Computed values

Formula & Space group & System & experiment & Method & Result \\
\hline
Na2AgAsSe4 & I-4 & on the lattice of Na2AgAsS4 & - & DFT-HSE06 & calculated smallest direct gap 1.205 eV \\
ScCa₂O₃Cl & #129 & lattice parameters set to Sr₂ScO₃Cl values & - & DFT-r2SCAN & calculated smallest direct gap 4.590 eV \\
AlNaTe₂ & #122 & lattice parameters set to AgAlTe₂ values & - & DFT-HSE06 & calculated smallest direct gap 3.553 eV \\
Ba2BiTaO6 & C2/m & +2% biaxial strain in the (100) plane & Ba2BiTaO6 (R-3): band gap = 3.2 eV (film, 40 nm, optical absorption) & DFT-HSE06 & calculated smallest direct gap 3.532 eV \\
Na2MgZrSe4 & P2/m & +0.5% biaxial strain in the (010) plane & - & DFT-PBEsol & calculated smallest direct gap 0.613 eV \\
Pb₃HgSTe₃ & #160 & - & - & HISS & calculated smallest direct gap 1.493 eV; hole mass (harmonic mean over directions) 0.267 m_e \\
NaHf2N3 & P-3m1 & -0.5% biaxial strain in the (0001) plane & - & DFT-HSE06 & calculated smallest direct gap 3.761 eV; energy relative to the unstrained cell 0.995 meV/atom; mean in-plane stress, positive in tension -2.550 GPa \\
Y₆C₃Se₂S & #12 & (001) biaxial strain, ε = +1.5% & - & mBEEF & calculated smallest direct gap 0.715 eV \\